First-principles data

## LaGaTeSe (Pm)
WC results
volume: 26.2 Å³/atom

## Ba$_{2}$VO$_{4}$ (I4/mmm)
PBEsol results
volume: 14.5 Å³/atom

## La$_{2}$Cu$_{4}$P$_{3}$ (I-4m2)
PBEsol results
volume: 17.2 Å³/atom

## BaZn$_{2}$O$_{3}$ (Immm)
r²SCAN results
volume: 13.3 Å³/atom

## Sr$_{2}$ScNbO$_{6}$ (P2$_{1}$/c)
HSE06 results
volume: 13.0 Å³/atom

## NbV$_{3}$Mo$_{2}$Si$_{4}$ (Amm2)
PET-MAD-S 1.6 (machine-learned potential) results
volume: 14.0 Å³/atom

## Zr2Sn (Pnma)
MACE-MPA-0 (machine-learned potential) results
volume: 22.5 Å³/atom

## SrCaS4 (P4/nbm)
SevenNet-l3i5 (machine-learned potential) results
volume: 22.6 Å³/atom

## Ti$_{12}$CO$_{3}$N$_{2}$ (Cmm2)
r²SCAN results
volume: 12.4 Å³/atom

## HgZnSeTe (P3m1)
r²SCAN results
volume: 29.0 Å³/atom

## Sr$_{2}$FeTaO$_{6}$ (P2$_{1}$/c)
MACE-MPA-0 (machine-learned potential) results
remark: not the ground state
volume: 13.0 Å³/atom
expt.: volume = 12.57 Å³/atom (diffraction)

## Zr$_{2}$Nb$_{2}$Ta$_{4}$SiGe$_{3}$ (I4mm)
PBEsol results
volume: 17.4 Å³/atom

## In$_{3}$Ga$_{3}$P$_{2}$As$_{4}$ (Pm)
PBEsol results
volume: 24.4 Å³/atom

## V$_{6}$TeSe (Pm-3)
r²SCAN-L results
volume: 13.9 Å³/atom

## Cs$_{4}$PbGe$_{3}$Sb$_{4}$ (Cm)
HSE06 results
volume: 38.2 Å³/atom

## Ta$_{3}$GeSi$_{5}$ (C2)
r²SCAN results
volume: 14.7 Å³/atom